Calculated properties

When Lu3Zr in Pm-3m (at the lattice parameters of Sc3Zr) is calculated with r²SCAN (remark: without LO-TO splitting), the highest optical phonon frequency at Γ is 147 1/cm.
Experiment gives unstrained BiS2 (C2/m) an optical gap of 1.1 eV (at an unstated temperature, by UV-Vis-NIR spectroscopy). When BiS2 in P-1 (at the lattice parameters of BiSe2) is calculated with HSE06+D3(BJ), the calculated electronic band gap is 1.43 eV.
When In2Al2NP3 in Pmm2 is calculated with HISS, the calculated electronic band gap is 1.18 eV.
We ran GGA-PBEsol on AuSnAs in R3m and found that its enthalpy of formation is 0.10 eV per atom.
When InAl2Te3 in C2/m is calculated with rVV10 (remark: without LO-TO splitting), the highest optical phonon frequency at Γ is 398 1/cm.
We ran PET-OMAD-S+D3(BJ) (machine-learned potential) on HfSSe in P3m1 (under an applied pressure of 1.5 GPa) and found that its volume is 20.7 Å³ per atom.
When Ca2AuN in R3m is calculated with WC (remark: doubtful: it includes the strain energy of another functional's geometry), the enthalpy of formation is -0.80 eV per atom.
We ran AM05 on SrPd2As2 in I4/mmm and found that its mean density of states in a window of roughly ±0.2 eV centred on EF is 0.388 states/eV per atom.
When RbKAu2Se2 in Amm2 is calculated with r²SCAN, the cell parameter a is 6.833 Å, the lattice parameter b is 6.686 Å, the c-axis lattice parameter is 8.295 Å, the density is 5.928 g cm⁻³, the mean distance to the closest neighbouring atom is 2.757 Å and the mean Se–neighbor distance (2 nearest neighbors) is 2.437 Å.
When SnPtS4 in Imma is calculated with DFT-LDA, the electron effective mass is 0.40 mₑ.
When Ir2InAl in P4/mmm is calculated with MS2, the calculated electronic band gap is 0.00 eV.
We ran evGW0@PBEsol on Al3GaS4Te2 in Cm and found that its calculated electronic band gap is 3.47 eV.
When Cs3LuBrCl5 in P1 is calculated with HISS, the volume is 38.8 Å³ per atom.
When RbKPdBr4 in Pmmm is calculated with rSCAN, the enthalpy of formation is -1.43 eV per atom.
When BAlNP in Pmc21 is calculated with SCAN+rVV10, the enthalpy of formation is -0.46 eV per atom.
We ran HSE on InSnAs in F-43m (remark: doubtful; without LO-TO splitting) and found that its highest optical phonon frequency at Γ is 82 1/cm.